First-principles data

Experiment gives RbGdW2O8 (C2/c) a volume of 13.53 Å³/atom (293 K, diffraction). At the r²SCAN+U level, RbGdW2O8 (space group #15) shows a volume per atom of 13.6 Å^3/atom.
At the r2SCAN meta-GGA level, Ba10Sb4O3 (space group #139) shows a net spin moment of 0.00 Bohr magnetons per atom.
According to r2SCAN meta-GGA, Zr2ZnN (space group Cmcm) has a current spin polarization P (majority minus minority) of 0.00 %, a smallest unscreened plasma frequency for any polarisation direction of 2.32 eV, a largest plasma energy ħω_p along any direction of 4.15 eV, an electron mean free path–resistivity product λρ_0 of 18.5 10⁻¹⁶ Ω m², a resistivity times electron mean free path along the axis where the product is smallest of 10.4 10⁻¹⁶ Ω m² and a ρλ along the worst axis of 36.9 10⁻¹⁶ Ω m².
According to r2SCAN meta-GGA, TiWAu (space group #129) has a modulus of rigidity (G) of 87 GPa and a Young's modulus E of 228 GPa.
At the r²SCAN+rVV10 level, Cr2F5 (space group #15) shows a net spin moment of 0.00 Bohr magnetons per atom.
At the r²SCAN+rVV10 level, La3Au3Sb4 (space group #220) shows a max. principal κL (300 K, BTE, r2SCAN) of 1.60 W/mK.
At the r2SCAN meta-GGA level, BaTb2Se4 (space group #62) shows a volume per atom of 29.3 Å^3/atom.
At the HSE06 hybrid DFT level, stannite Cu2HgGeTe4 (space group #121) shows a volume per atom of 28.8 Å^3/atom.